Calculated properties

compound; symmetry; case; expt.; functional; remark; result
lanthanum aluminate; Imma; -; -; r2SCAN; -; electron effective mass 0.62 mₑ
GaAl₄BN₆; P3; neutral vacancy on the Ga sublattice, supercell size: 72 atoms; -; HISS; -; "calculated widest gap in the density of states around E_F 2.613 eV; calculated HOMO-LUMO gap 2.001 eV; total magnetic moment per cell 3 Bohr magnetons; maximum site-projected spin moment 0.553 Bohr magnetons"
titanium orthosilicate; P4̄2₁m; -; -; rigid-ion Morse (force field); -; "elastic constant C44 127.5 GPa; Poisson's ratio from the Hill-averaged bulk and shear moduli 0.274; longitudinal wave velocity of the polycrystalline aggregate 10.35 km/s; transverse elastic wave velocity in the polycrystal 5.775 km/s; Debye characteristic temperature from elastic data 907.5 K"
PtRh5Al6; Cmmm; -; -; GAM; doubtful: it includes the strain energy of another functional's geometry; formation enthalpy -1.02 eV/atom
Cu₂GeS₂Se; Imm2; Zn substitutional on Cu, 1 out of 10; -; r2SCAN; -; "length of lattice vector a 3.929 angstrom; lattice constant b 11.25 angstrom; c-axis length 5.322 angstrom; average distance from the dopant site to its 4 nearest neighbors 2.381 angstrom; relative variation of the volume per atom 1.391 %"
americium oxybromide; P4/nmm; neutral vacancy on the Am sublattice, supercell size: 24 atoms; -; HSE06; -; "total magnetic moment per cell 39 Bohr magnetons; maximum site-projected spin moment 5.273 Bohr magnetons"
IrCu; P4/nmm; (100) surface, d_slab = 10.8 Å; -; HSE06; doubtful: it includes the strain energy of another functional's geometry; surface formation energy 2.56 J/m^2
Ca₂ZrPd₉; P4/mmm; neutral native Pd interstitial, 24-atom supercell, referenced to the pure elements; -; LDA; doubtful: it includes the strain energy of another functional's geometry; formation energy 0.91 eV
CuNiIrS₄; Imma; neutral native Cu interstitial, 28-atom supercell, referenced to the pure elements; -; r2SCAN; doubtful: it includes the strain energy of another functional's geometry; formation energy 1.00 eV
CoPtNiAl; R3m; (112̄0) surface, d_slab = 5.4 Å; -; r2SCAN; -; WF 4.61 eV
SrCaAg3; Cmcm; (010) surface, 13.9 Å film; -; HSE06; -; WF 2.91 eV
CoRuCu16; C2/m; -; -; MACE-MPA-0 (machine-learned potential); -; formation enthalpy 0.10 eV/atom
ZrTiSi₄; Pmma; -; -; PBEsol; -; DOS within ~0.4 eV of E_F 0.283 states/eV per atom
In₄P₂AsSb; Cm; C substitutional on As (site 2 of 2), 1 out of 6; -; PET-OMAD-S (machine-learned potential); -; substitution energy 2.83 eV
TiRu₂Ni₃Al₄; P4mm; (110) surface, d_slab = 4.2 Å; -; HSE06; doubtful: it includes the strain energy of another functional's geometry; surface formation energy 2.11 J/m^2
Sc4AgAl3; Pmmm; La substituting for Sc (next to 8 Al), 1 in 16; -; OFR2; -; DOS within ~0.4 eV of E_F 0.679 states/eV per atom
ScHfIr2; -; (100) film, about 9 Å thick ({110} on the underlying cubic axes), with Pt for the outermost Ir; -; MS1; -; WF 3.97 eV
TaW₄Mo₅; P4/mmm; (101) surface, d_slab = 6.2 Å; -; PBEsol; doubtful; DOS within ~0.2 eV of E_F 0.964 states/eV per atom
B19 VPt; Pmma; (001) surface, 9.5 Å film; -; HSE06; doubtful: it includes the strain energy of another functional's geometry; surface formation energy 2.16 J/m^2
Zr₂TaNb₃N₆; Pm; O substitutional on N (next to 3 Nb and 3 Zr), 1 out of 12; -; HSE06; -; DOS within ~0.4 eV of E_F 0.255 states/eV per atom
AcPtI; -; neutral vacancy on the Pt sublattice in a sheet, supercell size: 24 atoms; -; HISS; -; "calculated widest gap in the density of states around E_F 0.212 eV; calculated HOMO-LUMO gap 0.212 eV"
MoRh₂Co; Amm2; -; -; HSE06; -; magnetization M 0.42 Bohr magnetons per atom
double perovskite Cs₂AgAuCl₆; I4/mmm; (100) surface, d_slab = 7.2 Å; -; HSE06; -; electron affinity χ 4.66 eV
hexagonal hafnium diboride; -; (101̄1) surface, d_slab = 14.9 Å; -; HSE03; doubtful: it includes the strain energy of another functional's geometry; surface formation energy 3.14 J/m^2
W₃MoGe₂Si₆; C2/m; neutral vacancy on the Si sublattice (next to 3 Ge, 2 Si and 5 W), supercell size: 36 atoms; -; HSEsol; -; DOS within ~0.4 eV of E_F 0.256 states/eV per atom
Sn₂GeSi₉; P1; neutral Ge antisite on the Si site (site 6 of 9), supercell size: 24 atoms; -; DD-RSH-CAM; -; "calculated widest gap in the density of states around E_F 0.615 eV; calculated HOMO-LUMO gap 0.615 eV"
Mg₂HgZnTe₄; P3m1; (112̄0) surface, d_slab = 4.5 Å; -; SG4; doubtful: it includes the strain energy of another functional's geometry; surface formation energy 0.21 J/m^2
tin dioxide; Pnma; (001) surface, d_slab = 16.9 Å; SnO2 (rutile, P42/mnm): ionisation energy 8.5 eV; HISS; -; E_vac − E_VBM 9.99 eV
Ca₂Cu₂Ga; -; slab cut parallel to the (100) plane, roughly 8 Å in thickness, outermost Ca sites occupied by Ba; -; r2SCAN; -; calculated E_gap 0.00 eV
Nb₈In; I4/mmm; (110) surface, d_slab = 20.8 Å; -; rMS-RPBEl; -; DOS within ~0.2 eV of E_F 1.101 states/eV per atom
TiIrCoSi; F-43m; -; -; HSE06; not the ground state; maximum site-projected spin moment 1.807 Bohr magnetons
Fe₃PtNi₄; I4/mmm; neutral vacancy on the Fe sublattice (next to 2 Fe, 8 Ni and 2 Pt), supercell size: 32 atoms; -; r2SCAN; -; "DOS within ~0.4 eV of E_F 0.571 states/eV per atom; spin polarisation of the electronic states near the Fermi level -51.41 %; total magnetic moment per cell 47.17 Bohr magnetons; maximum site-projected spin moment 3.245 Bohr magnetons"